Simulation summary

formula	symmetry	case	observed	functional	remark	calculated minimum direct band gap [eV]
Be4 Br3 I5	P1, triclinic	at 0.5 GPa	-	HSE06@PBE	-	5.204
MgZnO2	P3m1	+1.5% biaxial strain in the (0001) plane, other dimensions held	MgZnO2 (alloy, P63mc): band gap 4.5 eV (film)	PBE+D3	-	1.728
Br6 In2 Sc1 Tl1	Fm-3m, cubic	at 8 GPa	-	PBE+rVV10L	-	1.043
Cd2 Mg1 Se3	P6_3mc, hexagonal	-	-	r2SCAN	-	1.583
Cu1 Ga1 S1 Se1	Cc, monoclinic	+2.4% biaxial strain in (100), no Poisson relaxation	unstrained Cu1 Ga1 S1 Se1 (I-42d): optical gap 1.92 eV (absorption)	B3LYP	-	1.534
ScNbO4 (scandium niobate)	Cmmm, orthorhombic	shear strain of +4.5% between the [001] and [100] directions	unstrained ScNbO4 (monoclinic wolframite-type, P2/c): band gap 4.8 eV (powder, UV-vis diffuse reflectance)	PBEsol	-	2.000
Ge4 S1 Se3	Pm, monoclinic	+2% [100] uniaxial strain	-	LDA	-	0.919
In2Te3 (indium(III) telluride)	Imm2, orthorhombic	+3% [001] uniaxial strain	unstrained In2Te3 (F-43m): smallest direct gap 1.14 eV (298 K)	PBEsol0	-	1.274
Bi1 Sb3 Se4 Te2	-	two-dimensional crystal	-	PBE	-	1.097
Hf1 O9 Pb3 Sn1 Zr1	Pm, monoclinic	-	-	rSCAN	-	3.358
F4 Hf2 S1 Se1	P4/mmm, tetragonal	-	-	HSE06@PBE	-	2.298
Al2 B1 In1 N4	P3m1, trigonal	-	-	HSE06	-	2.315
Hf1 O8 Zr3	P-4m2, tetragonal	+2% biaxial strain parallel to (001)	-	PBEsol	-	3.747
MgCdSSe	R3m	-	-	revPBE	-	1.202
Lu1 O3 Y1	P3m1, trigonal	-	-	AM05	-	4.360
Al2 Ga1 N3	P3m1, trigonal	shear strain of +1.5% between the [11-20] and [1-100] directions	Al2 Ga1 N3 (alloy, P63mc): band gap 4.87 eV (film, optical transmittance and reflectance)	HSE06@PBE	-	4.286
Lu1 O8 Sc1 Ta2	P2, monoclinic	-	-	PBE	-	4.049
Ga1 In1 N2	P3m1, trigonal	-	In0.5Ga0.5N (alloy, wurtzite, P63mc): band gap 1.75 eV (film, 295 K, optical absorption)	HSE06@PBE	-	1.265
C7 Sn1	P-43m, cubic	-	-	PBE0@PBE	-	3.113
CuGaSiO4	Cc	+1.5% biaxial strain in the (001) plane	-	HSE06+D4	-	2.244
chalcopyrite silver aluminum sulfide	-	-	band gap 3.13 eV (chalcopyrite)	revPBE+D3(BJ)	-	1.966
Hf2 S3 Se1	P3m1, trigonal	+3% biaxial strain parallel to (0001)	-	HSE06	-	2.255
Mo1 S3 Se1 W1	Cm, monoclinic	-	-	GFN1-xTB (tight binding)	doubtful: it relaxed to a cell whose proportions differ from the given one's by over 8%	1.754
Sr2ZrSnO6	I4/m	+2% biaxial strain in the (110) plane, other dimensions held	-	PBE	-	3.222